DFT results

Co$_3$NiMn$_4$ in Im-3m
functional: PBEsol+DMFT
largest local d moment surviving at long times in the paramagnet: 3.366 Bohr magnetons
largest instantaneous d-electron local moment: 3.562 Bohr magnetons

alpha-cristobalite silica in P4$_1$2$_1$2, ε$_{biax}$ = +1% in the (100) plane
functional: PBEsol
average volume per atom: 15.2 A^3/atom
experimental value: unstrained SiO2 (P41212): volume 14.35 Å³/atom (diffraction)

Fr2NbSeCl5 in I4mm
functional: r2SCAN
low-frequency dielectric constant: 6.3

zirconium nitride in P-62m
functional: PBEsol
c-axis resistivity scaling figure of merit (ρ$_{0λ}$): 7.542 10⁻¹⁶ Ω m²

Ni$_3$Pb in Pm-3m
functional: PBEsol
average volume per atom: 13.2 A^3/atom

nickel oxide in R-3m, -3% [1-100] uniaxial strain
functional: PBEsol
magnetic moment per atom: 0.00 Bohr magnetons per atom

CaCuB in P-6m2
functional: PET-OMat-S (machine-learned potential)
Hill-averaged shear modulus G$_H$: 28.01 GPa
VRH Young's modulus: 74.91 GPa
elastic stiffness constant C$_{11}$: 120.4 GPa
elastic stiffness constant C$_{12}$: 86.55 GPa
elastic stiffness constant C$_{13}$: 43.19 GPa
elastic stiffness constant C$_{33}$: 113.5 GPa

Ti$_2$Pt$_2$Cu$_2$InAl in P-4m2
functional: rMS-RPBEl
calculated bandgap: 0.00 eV

GaAl$_6$BN$_8$ in P-4m2, ε$_{biax}$ = +1% in the (001) plane
functional: HSE06
calculated E$_g$ (direct): 4.356 eV

Zr$_4$In$_2$CO in P-3m1
functional: PET-OMat-S (machine-learned potential)
Hill-averaged shear modulus G$_H$: 55.03 GPa
VRH Young's modulus: 141.1 GPa
elastic stiffness constant C$_{11}$: 169.5 GPa
elastic stiffness constant C$_{12}$: 55.70 GPa
elastic stiffness constant C$_{13}$: 85.16 GPa
elastic stiffness constant C$_{33}$: 186.4 GPa

L12 TiAl3 in Pm-3m
functional: PET-OMAD-S (machine-learned potential)
Debye temperature (elastic): 546.7 K
experimental value: TiAl3 (I4/mmm): Debye temperature 681 K (single crystal, 295 K, from elastic constants, ultrasonic velocities)

Ag$_2$CdSe$_4$ in I4$_1$/a, at a pressure of 8 GPa
functional: LDA
average volume per atom: 19.5 A^3/atom